Computed values

orthorhombic ordered Zr₀.₅Ti₀.₅O₂ [Cmmm, #65], -1.5% [001] uniaxial strain; rigid-ion Morse (force field); lowest Γ-point phonon frequency excluding acoustic modes (imaginary reported as negative): 178.1 1/cm
orthorhombic Pb₃ZnTe₄ [Cmmm, #65]; PET-MAD-S 1.6 (machine-learned potential); E_form: -0.41 eV per atom
monoclinic ordered Mg₀.₂₅Cd₀.₇₅Te [Cm, #8]; DFT-PBEsol; min. Cd–1NN distance: 2.799 Å; longest Cd bond length in the first coordination shell: 2.806 Å
rhombohedral Li₂NbBiO₆ [R3, #146], (0001) plane strained biaxially by +2.4%; HSE06@PBE; calculated E_g: 2.64 eV
rhombohedral ordered Ge₂.₅Si₀.₅N₄ [R-3m, #166], (0001) plane strained biaxially by -1.5%; DFT-PBE; hole effective mass (harmonic mean over directions): 0.781 m0; half-trace of the in-plane stress tensor (compression negative): -9.766 GPa
W₃S₄Se₂, 2D form, both in-plane lattice constants changed by +2.4%; WC; calculated E_g: 1.15 eV
rhombohedral CdNiO₂ [R-3m, #166]; DFT-PBE; net magnetization: 0.00 Bohr magnetons per atom
monoclinic Fe₃Ni₄ [C2/m, #12], -3% biaxial (100) strain at constant perpendicular cell length; PET-OMat-S (machine-learned potential); E_strained − E_unstrained: 17.74 meV per atom; half-trace of the in-plane stress tensor (compression negative): -2.558 GPa
orthorhombic TaNbO₅ [Pmm2, #25], -1% [001] uniaxial strain; HSE06@PBE; calculated E_g: 3.83 eV
monoclinic NbCrB₇C [Pm, #6], at the lattice parameters of VCrB₇C; DFT (LDA); calculated E_g: 0.00 eV
trigonal NbWSe₃Te [P3m1, #156], +2% axial strain along [1-100] at fixed cross-section; rev-vdW-DF2; mean density of states in a window of roughly ±0.2 eV centred on E_F: 0.543 states/eV per atom; E_strained − E_unstrained: 3.791 meV per atom; σ_uniaxial (tensile > 0): 2.865 GPa
orthorhombic ordered Cd₀.₅Zn₀.₅Te [Pmm2, #25], (001) plane strained biaxially by +1%; PET-MAD-S 1.6 (machine-learned potential); cell volume per atom: 32.0 Å³ per atom
HfSi2CGe2 [P3m1]; DFT-PBE (remark: doubtful: it includes the strain energy of another functional's geometry); E_form: 0.17 eV per atom
triclinic ordered Sn₀.₂₅Si₀.₅Ge₀.₂₅O₂ [P-1, #2]; PBE0; calculated E_g: 5.27 eV
monoclinic HfTaNb₂N₄ [P2/m, #10], under 2.5 GPa pressure; DFT (LDA); mean density of states in a window of roughly ±0.2 eV centred on E_F: 0.371 states/eV per atom
monoclinic GaB₂N₂As [Cm, #8], (001) plane strained biaxially by -1.2%; DFT (LDA); lattice parameter along the a axis: 9.658 Å; cell length b: 2.983 Å; unit-cell parameter c: 4.418 Å; crystal density: 5.564 g/cm3; average nearest-neighbor distance ⟨d_NN⟩: 1.699 Å; min. N–1NN distance: 1.547 Å
orthorhombic NaTa₃O₈ [Pmmn, #59], +2.4% [010] uniaxial strain; DFT-PBE; calculated minimum vertical band gap: 3.218 eV
monoclinic ZnSn₂GeO₄ [Cm, #8], under 2 GPa pressure; SCAN; electron effective mass: 1.49 m0
chalcopyrite lithium gallium selenide; PET-OMat-S (machine-learned potential) (remark: without LO-TO splitting); ω_max(Γ): 333 1/cm
rhombohedral Cd₂Ge₂N₃Cl₃ [R3, #146]; DFT-PBEsol; E_form: -0.26 eV per atom
As2SeTe2 [C2/m]; PBE+D3(BJ); cell volume per atom: 25.5 Å³ per atom
B1 silver chloride, +3% [001] uniaxial strain; GW (G0W0 from PBE); calculated E_g: 2.07 eV [measured: unstrained AgCl (face-centred cubic, Fm-3m): band gap 3.3 eV]
B1 potassium fluoride, (001) plane strained biaxially by +1.6%; DFT-r2SCAN; cell volume per atom: 19.3 Å³ per atom [measured: unstrained KF (Fm-3m): volume 19.11 Å³/atom (diffraction)]
monoclinic In₂GeSiO₇ [Cm, #8], (010) plane strained biaxially by +2%; DFT-PBEsol; cell volume per atom: 12.7 Å³ per atom
orthorhombic Ru₁₁Ni [Pmm2, #25]; GFN1-xTB (tight binding); cell volume per atom: 14.0 Å³ per atom
cubic Pb₂FeH₆ [Fm-3m, #225]; MACE-MPA-0 (machine-learned potential); G_Hill: 6.41 GPa; modulus of elasticity (Hill average): 18.57 GPa; elastic constant C11: 85.90 GPa; elastic constant C12: 45.16 GPa; elastic constant C44: 2.17 GPa; Poisson's ratio (Voigt–Reuss–Hill average): 0.447
hexagonal tin carbide [P6₃mc, #186]; DFT-PBEsol; hole effective mass (harmonic mean over directions): 0.221 m0
tetragonal ordered MnCd₀.₅Zn₀.₅O₂ [P4/mmm, #123]; SevenNet-l3i5 (machine-learned potential) (remark: not the ground state); lowest Γ-point phonon frequency excluding acoustic modes (imaginary reported as negative): 69.14 1/cm
trigonal In₆SbAs₂P₃ [P31m, #157], (0001) plane strained biaxially by +2%; GFN1-xTB (tight binding) (remark: without LO-TO splitting); ω_max(Γ): 319 1/cm
PdNiSi2 [Pmc21], -0.8% uniaxial strain along [100]; DFT-PBEsol (remark: doubtful); E_strained − E_unstrained: 0.311 meV per atom
ScAlN2 [R3m], at 1.5 GPa; CHGNet 0.3.0+D3(BJ) (machine-learned potential); cell volume per atom: 12.1 Å³ per atom
monoclinic ordered Ge₀.₇₅Si₀.₂₅O₂ [P2/m, #10]; LAK (remark: doubtful: it includes the strain energy of another functional's geometry); E_form: -2.13 eV per atom